When CoCuTi₄ [P4/mmm] (+1% equibiaxial strain in (110), other strain components zero) is calculated with SCAN+rVV10, the magnetic moment is 0.13 μB/atom.
When Bi₂HfP₂Ti₃ [P3m1] is calculated with GGA-PBEsol, the density of states within about 0.2 eV of the Fermi level is 0.377 states/eV per atom, the shear modulus (Hill average) is 66.95 GPa, the Young's modulus (Hill average) is 168.4 GPa, the elastic constant C11 is 178.5 GPa, the elastic constant C12 is 76.90 GPa and the elastic constant C13 is 87.29 GPa.
When InPd [Pm3̄m] is calculated with HSE, the volume is 17.5 Å³/atom.
We ran WC on alpha-iron (uniaxially strained by -2.4% along [111]) and found that its density of states within about 0.2 eV of the Fermi level is 0.939 states/eV per atom, its mean Fermi velocity is 4.300 10⁵ m/s, its spin polarisation near the Fermi level is 40.98 % and its largest spin moment on one atom is 2.085 μB. In the lab, unstrained Fe (Im-3m) shows an ordered moment of 2.2 μB (for Fe, neutron scattering).